Simulation summary

Measurements on BeTe (F-43m) find a C11 of 89 GPa (film, Raman frequencies of folded acoustic phonons). Calculations on BeTe [F-43m] with GGA-PBEsol yield a Voigt–Reuss–Hill shear modulus of 40.97 GPa, a Young's modulus E in the Hill approximation of 100.2 GPa, a C11 of 100.3 GPa, a C12 of 40.38 GPa, a C44 of 50.53 GPa and a νH of 0.223.